Simulation summary

Calculations on hexagonal LaH2F in P6/mmm (under uniaxial strain of +1.6% in the [11-20] direction, other dimensions fixed) with HSE06@PBE yield a calculated band gap of 3.13 eV.
With PW91, we obtain for hcp Ni (-2.4% (11-20) biaxial strain) a calculated band gap of 0.00 eV. Experimentally, unstrained Ni (Fm-3m) has a band gap of 0 eV (a metal, no gap).
With HSE06, we obtain for rhombohedral Cs4CrPtF12 in R-3m a calculated band gap of 0.00 eV.
Calculations on HfTaC2 in Pm (+1.5% shear strain between [001] and [010]) with PBE yield a calculated band gap of 0.00 eV.
With LDA (VWN), we obtain for monoclinic Ni4GeSi3 in Pm a calculated band gap of 0.00 eV.
Calculations on tetragonal Tl2InSbS4 in P-42c with PBE0 yield a calculated band gap of 2.40 eV.
Calculations on rhombohedral K4ZnCSe in R3m ((0001) biaxial strain, ε_∥ = -3%, ε_⊥ = 0) with LDA yield a calculated band gap of 0.18 eV.
With LDA, we obtain for cubic Li2CuAs in Fm-3m (same cell size and shape as Li2NaAs) a calculated band gap of 0.00 eV.
Calculations on trigonal PbCdTe2 in P3m1 with HSE06@PBE yield a calculated band gap of 1.22 eV.
With PBEsol, we obtain for orthorhombic TaNbO5 in Cmmm a calculated band gap of 1.14 eV.
Calculations on Y2Sc3N5 in C2/m (-1.5% uniaxial strain along [100]) with PBE yield a calculated band gap of 0.00 eV.
With HSE03, we obtain for rhombohedral AgSbO3 in R-3c a calculated band gap of 0.74 eV. Experiment gives AgSbO3 (phase not stated) a band gap of 2.58 eV.
Calculations on trigonal CdZn3S3Se in P3m1 with PBEsol yield a calculated band gap of 1.29 eV.
Calculations on hexagonal LaCl3 with PBE yield a calculated band gap of 3.58 eV. Experimentally, it has a band gap of 7.0 eV.
With HSEsol, we obtain for an ultrathin sheet of SnSSe a calculated band gap of 0.75 eV.
Calculations on Bi2Zn in I4/mmm with PBE+D3(BJ) yield a calculated band gap of 0.00 eV.
Calculations on rutile SnO2 in P4_2/mnm (at 4 GPa) with GLLB-SC yield a calculated band gap of 3.25 eV. When SnO2 (rutile, P42/mnm) at ambient pressure is measured, the band gap is 3.7 eV.
With HSE06@PBE, we obtain for cubic Sr2PbZrO6 in Fm-3m (at 2.5 GPa) a calculated band gap of 4.54 eV.
With PBEsol, we obtain for Rh5B4 in P63/mmc (at 4 GPa) a calculated band gap of 0.00 eV.
Calculations on trigonal Cd2ZnCl6 in P-3m1 with PBE+D3(BJ) yield a calculated band gap of 3.58 eV.
Calculations on trigonal PbCdS2 in P3m1 (at 2 GPa) with HSE06 yield a calculated band gap of 1.79 eV.
Calculations on orthorhombic PdSi in Pnma (same cell size and shape as PdGe) with AM05 yield a calculated band gap of 0.00 eV. In experiments on unstrained PdSi (B31, Pnma), the band gap is 0 eV (a metal, no gap).
With HSE06@PBE, we obtain for monoclinic PbGeO3 in Cm (under uniaxial strain of +2% in the [100] direction, other dimensions fixed) a calculated band gap of 0.76 eV. Experiment gives PbGeO3 (phase not stated) an optical gap of 3.94 eV (powder, nanostructure, flower-like microstructures of nanorods 100-300 nm wide, optical absorption edge).
With HSE06@PBE, we obtain for trigonal Cd3SeTe2 in P3m1 (under uniaxial strain of +2% in the [0001] direction, other dimensions fixed) a calculated band gap of 0.83 eV.
Calculations on cubic Mg2TlGa in F-43m with r2SCAN yield a calculated band gap of 0.00 eV.
With HSE06, we obtain for trigonal Cd3Se2Te in P-3m1 a calculated band gap of 0.00 eV.
Calculations on monoclinic ZrTiO4 in C2/m (+1.5% (010) biaxial strain) with LDA yield a calculated band gap of 3.24 eV. Experiment gives unstrained ZrTiO4 (alloy, Pbcn) a band gap of 3.65 eV (diffuse reflectance at room temperature).
With PBE, we obtain for hexagonal PdBi in P6_3/mmc a calculated band gap of 0.00 eV. As measured, PdBi (orthorhombic, Cmc21) has a band gap of 0 eV (a metal, no gap).
With HSE06, we obtain for Ge3Si5 in R3m a calculated band gap of 1.16 eV.
With PBE, we obtain for BaReO3 in P63/mmc a calculated band gap of 0.00 eV.
Calculations on Mn3Fe3Sn2 in P4mm with r2SCAN yield a calculated band gap of 0.00 eV.
With PBE0@PBE, we obtain for h-BN (+3.38% shear deformation between [1-100] and [11-20]) a calculated band gap of 5.50 eV. Measurements on unstrained BN (hexagonal (h-BN), P63/mmc) find a band gap of 5.8 eV (reflection).